{"formula": "technetium phosphide Tc2P3", "sg": "C2/m", "case": "(100) face, 20.4 Å film", "xc": "vdW-DF2", "workfunction [eV]": 5.41}
{"formula": "Pb3SSe2TeZn", "sg": "Amm2", "xc": "PET-OMAD-S (machine-learned potential)", "cell volume per atom [Å3/atom]": 28.5}
{"formula": "HgS4Se2Zn5", "sg": "P1", "case": "neutral vacant sulfur site (Va_S) (site 4 of 4), 24-atom cell, from the pure elements", "xc": "r²SCAN", "defect formation enthalpy ΔHf [eV]": 2.07}
{"formula": "CaZn2Al2 intermetallic", "sg": "I4/mmm", "xc": "r²SCAN", "lattice constant a [Å]": 4.109, "lattice parameter c [Å]": 11.25, "ρ [g/cm3]": 3.932, "nearest-neighbor distance averaged over all atoms [Å]": 2.651, "minimum distance between any two atoms [Å]": 2.456, "experiment": "a = 4.127, c = 11.671 Å"}
{"formula": "Cu3VSe2Te2", "sg": "Cmm2", "case": "Bi substituting for Te, 1 in 8", "xc": "r²SCAN", "lattice constant a [Å]": 8.014, "unit cell dimension b [Å]": 8.253, "lattice parameter c [Å]": 5.749, "mean distance between the dopant and its 4 nearest neighbours [Å]": 2.653, "volumetric strain based on volume per atom [%]": 0.205}
{"formula": "HoIS", "sg": "Pmmn", "xc": "LDA", "largest single-site spin moment (m_max) [μ_B]": 3.978}
{"formula": "manganese nickel germanide MnNiGe", "sg": "Pnma", "xc": "PBEsol", "lattice constant a [Å]": 5.869, "unit cell dimension b [Å]": 3.629, "lattice parameter c [Å]": 7.000, "ρ [g/cm3]": 8.298, "nearest-neighbor distance averaged over all atoms [Å]": 2.360, "minimum distance between any two atoms [Å]": 2.294, "experiment": "a = 6.041, b = 3.717, c = 7.078 Å (100 K, synchrotron powder XRD, on the paper's own axes)"}
{"formula": "HfNiAl5", "sg": "P4/mmm", "case": "neutral Ni vacancy, 28-atom cell", "xc": "PBEsol", "average DOS within approximately ±0.4 eV of the Fermi level [states/eV per atom]": 0.384}
{"formula": "K3Nb2BiO9", "sg": "P-3m1", "case": "neutral K vacancy (site 1 of 2), 30-atom cell", "xc": "PBEsol", "remark": "doubtful", "total magnetic moment per cell [μ_B]": 0.217, "largest single-site spin moment (m_max) [μ_B]": 0.032}
{"formula": "potassium lithium arsenide KLi2As", "sg": "R-3m", "xc": "TASK", "harmonic mean of the directional hole effective masses [m_0]": 0.534}
{"formula": "CdI2-type Br2Co", "xc": "rVV10", "net spin moment [μB per atom]": 1.00}
{"formula": "ordered Cd0.2Zn0.8S0.8Se0.2", "sg": "I-4m2", "case": "(100) face, 3.9 Å film", "xc": "r²SCAN", "surface energy [J m⁻²]": 0.40}